Simulation summary

HSE06 hybrid DFT run on monoclinic TiLaKO4 (P2_1/m, #11) finished: calculated band gap = 5.37 eV; vs experiment: TiLaKO4 (P4/nmm): band gap 4.09 eV (powder)
DFT (PBE) run on tetragonal MgBaSi (P4/nmm, #129) finished: ρ_calc = 3.70 g/cc, ΔE vs. competing phases = -87 meV per atom, cohesive energy = 3.05 eV/atom, electronic density of states at the Fermi level N(EF) = 0.104 per eV per atom; vs experiment: density 3.81 g/cm³ (anti-PbFCl type, directly measured density)
r2SCAN meta-GGA run on monoclinic SnZn3BaN4 (Cm, #8) finished: average volume per atom = 14.1 Å³ per atom
r2SCAN+rVV10 run on cubic BaNaP (F-43m, #216) finished: average volume per atom = 32.4 Å³ per atom; vs experiment: BaNaP (P-62m): volume 28.37 Å³/atom (diffraction)
r2SCAN meta-GGA run on tetragonal AlGaMn (I4/mmm, #139) finished: maximum local moment m_max = 2.58 Bohr magnetons, magnetic polarization J = 0.00 T, modulus of the electron spin polarization P(EF) = 0.0 %, energy of the lowest non-ferromagnetic order relative to the ferromagnetic state = -30.4 meV per magnetic atom
r2SCAN meta-GGA run on hexagonal PbIrY (P-62m, #189) finished: heat of formation = -0.67 eV/atom
r2SCAN+U run on monoclinic MnFeO4H2 (Cc, #9) finished: average volume per atom = 8.4 Å³ per atom
HSE06 hybrid DFT run on rhombohedral GaLu3O6 (R3, #146) finished: magnetic moment per atom = 0.00 μB/atom